Formula; Symmetry; Case; Method; Result; experiment
LiSnSb; F-43m; -; r²SCAN; "volumetric mass density 5.68 g/cc; E_compound − E_competing phases 131 meV/atom; cohesion energy 2.67 eV per atom; density of states at the Fermi level 0.08 per eV per atom"; -
chalcopyrite ZnGeP2; -; -; r²SCAN; mean atomic volume 19.9 Å3/atom; volume 20.05 Å³/atom (diffraction)
Li3CaNbO5 (lithium calcium niobium oxide); P1; -; HSE06; calculated VBM–CBM gap 5.05 eV; -
Sc2Pt2SnTe; P-4m2; -; r²SCAN; me* 0.80 m0; -
PbCdCl4; I41/a; -; r2SCAN+rVV10; formation energy per atom -1.41 eV per atom; -
hexagonal ZnIn2S4; P3m1; -; r2SCAN+rVV10; "monolayer ionization potential 5.35 eV; ΔE_vac across an isolated layer 2.67 eV; calculated ΔEg (free-standing 1L − bulk) -0.70 eV; net magnetic moment per unit area of a freestanding monolayer 0 μB per nm²; E_exf 35.4 meV/Å²"; -
RbTe (rubidium telluride); Pbam; -; r²SCAN; "volumetric mass density 4.39 g/cc; E_compound − E_competing phases -17 meV/atom; cohesion energy 2.53 eV per atom"; -
TiReTc2; P4/mmm; -; PBE; formation energy per atom -0.25 eV per atom; -
GaPSeS3; P21/c; -; r2SCAN+rVV10; "m*_DOS,e 2.25 m0; lightest principal electron mass 0.91 m0; maximum directional electron effective mass 3.08 m0; vertical energy gap from the conduction band edge to the next band up 0.22 eV; density of states effective mass of holes mdh 3.50 m0; effective hole mass mh* along the direction of smallest mass 0.65 m0"; -
Ba(SCN)2; C2/c; -; r²SCAN; "clamped-ion dielectric permittivity ε(∞) 3.14; lowest optical phonon frequency ω_opt(Γ) 27 1/cm; highest zone-centre vibrational frequency including the LO shift 2130 1/cm"; -
Cu2CoRhO4 (copper cobalt rhodium oxide); P2/m; -; DD-r2SCANH with spin-orbit coupling; calculated VBM–CBM gap 1.77 eV; -
intermetallic CaY2Sn2; P4/mbm; wavelength: 300, thickness: 10; PBE; "lowest plasma energy ħω_p over all polarisations 1.79 eV; 300 nm reflectivity 44 %; localized surface plasmon resonance quality factor −ε1/ε2 at 300 nm 0.12; CIE L* 76; colour coordinate a* 1; CIELAB b* 2"; -
ordered Sn0.5Ge0.5S; Pmn21; -; r2SCAN+rVV10; "m*_DOS,e 0.65 m0; lightest principal electron mass 0.30 m0; maximum directional electron effective mass 0.56 m0; vertical energy gap from the conduction band edge to the next band up 0.82 eV; density of states effective mass of holes mdh 0.93 m0; effective hole mass mh* along the direction of smallest mass 0.30 m0"; -
Li3AuS2 (lithium gold sulfide); Ibam; -; HSE06; calculated min. direct gap 2.74 eV; -
simple cubic BaBiO3; -; -; r²SCAN; "lowest plasma energy ħω_p over all polarisations 4.06 eV; integrated solar absorptance A_sol of an optically flat surface 51 %; daylight transmission through a film of thickness 20 nm 92 %"; -
InTa2S4 (indium tantalum sulfide); R-3m; -; r2SCAN+rVV10; "max. eigenvalue of the ωp tensor 4.11 eV; plasma frequency anisotropy (ωp,max − ωp,min) 3.26 eV"; -
CsBeI3 (cesium beryllium iodide); Immm; -; DD-RSH-CAM with spin-orbit coupling; calculated VBM–CBM gap 5.89 eV; -
1T-ZrS2; P-3m1; -; r2SCAN with independent particles and r2SCAN's gap, at long wavelengths; "static birefringence Δn (IPA) 0.487; n(0) (IPA) 2.91"; refractive index 1.74 (along c)
CaPt2B; P6222; -; r²SCAN; "integrated solar absorptance A_sol of an optically flat surface 44 %; localized surface plasmon resonance quality factor −ε1/ε2 at 633 nm 0.00; 633 nm reflectivity 54 %; T_vis (daylight, 10 nm thick film) 25 %"; -
intermetallic Rb4Au7Tl2; R-3m; -; r²SCAN; mean atomic volume 31.6 Å3/atom; -
CuAl2SiP3Se; Pmn21; -; r²SCAN; formation energy per atom -0.53 eV per atom; -
SnTe2 (tin telluride); P-3m1; -; r²SCAN; mean atomic volume 34.3 Å3/atom; -
LiFeAlSi (lithium iron aluminum silicide); F-43m; no spin; r²SCAN; mean atomic volume 11.4 Å3/atom; -
Sc3Be3SiAs; R3m; -; r2SCAN+rVV10; formation energy per atom -0.66 eV per atom; -